DFT results

* CaCu3Ru4O12 in Im-3: PBEsol computed energy band gap 0.00 eV
* W3MoGe3Si5 in P4mm, (001)-plane biaxial strain: +2.4%: WC computed energy band gap 0.00 eV
* CuFe2Se4 in Fd-3m: HSE03 computed energy band gap 0.00 eV
* PbSnCS in P3m1: rev-vdW-DF2 computed energy band gap 0.00 eV
* Al2PAs in Cm, (001)-plane biaxial strain: -1.6%: HSE06@PBE computed energy band gap 2.07 eV
* BAlAsBi in P3m1: HSE06 computed energy band gap 0.00 eV
* PbF4 in I4/mmm: HSEsol computed energy band gap 3.64 eV
* CaMgF4 in P4/mmm: PBE0@PBE computed energy band gap 9.14 eV
* VTaTe4 in P2/m: TPSS computed energy band gap 0.00 eV
* BeCd3S2Se2 in P3m1: PW91 computed energy band gap 0.92 eV
* InGaPAs in Cm, [010] axis strained uniaxially by +1.5%: AM05 computed energy band gap 0.39 eV
* WMoO6 in P4mm, (001)-plane biaxial strain: -2.4%: HSE06@PBE computed energy band gap 1.79 eV
* zinc-blende AlAs in F-43m, [001] axis strained uniaxially by +3%: PBE computed energy band gap 1.39 eV; vs experimental value: unstrained AlAs (F-43m): band gap 2.15 eV (300 K)
* TiOS in F-43m: WC (remark: doubtful: the gap is so narrow that the bands may be crossed or inverted) computed energy band gap 0.06 eV
* Ga2AlAs3 in P3m1, +3% biaxial strain in the (0001) plane, other dimensions held: PBE0 computed energy band gap 1.52 eV
* Mn3FeSi4 in R3, +4.5% shear deformation between [0001] and [11-20]: PBE computed energy band gap 0.00 eV
* Cd2SSe in P4/mmm, [001] axis strained uniaxially by -0.8%: HSEsol computed energy band gap 0.37 eV
* cubic NaMgF3: HSE06@PBE computed energy band gap 8.26 eV
* SnGeO4 in Cmmm, +1.5% shear strain between [100] and [001]: GW (G₀W₀@PBE) computed energy band gap 2.66 eV
* YHfNbAl in Pmm2: PBEsol computed energy band gap 0.00 eV
* NaI in Fm-3m, +2.4% biaxial strain in the (001) plane: GLLB-SC computed energy band gap 6.67 eV; vs experimental value: unstrained NaI (Fm-3m): optical gap 5.6 eV (lowest absorption peak)
* SiH in P-3m1: HSE06@PBE computed energy band gap 2.70 eV
* TaNb3Se8 in P2/m, [100] axis strained uniaxially by -1.5%: PBEsol computed energy band gap 0.00 eV
* LaNaO2 in R-3m, on the lattice of LaCuO2: PBEsol computed energy band gap 1.69 eV
* GaAl2N3 in Cm, +3% axial strain along [100] at fixed cross-section: HSE06@PBE computed energy band gap 4.12 eV; vs experimental value: GaAl2N3 (alloy, P63mc): band gap 4.87 eV (film, optical transmittance and reflectance)
* HfZrO4 in P-4m2, (001)-plane biaxial strain: +1.6%, cell clamped out of plane: GW (G₀W₀@LDA) computed energy band gap 5.74 eV
* Sb8Se6Te5S, sheet: LDA computed energy band gap 0.43 eV
* Na3LiS4 in P-6m2, -2% uniaxial strain along [0001]: PBE computed energy band gap 1.18 eV
* rutile-type SiO2: PBEsol computed energy band gap 5.03 eV; vs experimental value: optical gap 8.75 eV (single crystal, 290 K, optical absorption threshold)
* HfSiO4 in Cmmm, +4.5% shear deformation between [010] and [100]: GW (G₀W₀@PBE) computed energy band gap 3.88 eV; vs experimental value: unstrained HfSiO4 (amorphous): band gap 6.0 eV
* Ga3AlO6 in R32, 38% unlike-species pairs, R32 ordering: HSE06@PBE computed energy band gap 5.09 eV; vs experimental value: Al0.5Ga1.5O3 (alloy, monoclinic beta, C2/m): band gap 5.15 eV (film, XPS energy loss onset)
* ZrMoSi in P-62m: r2SCAN computed energy band gap 0.00 eV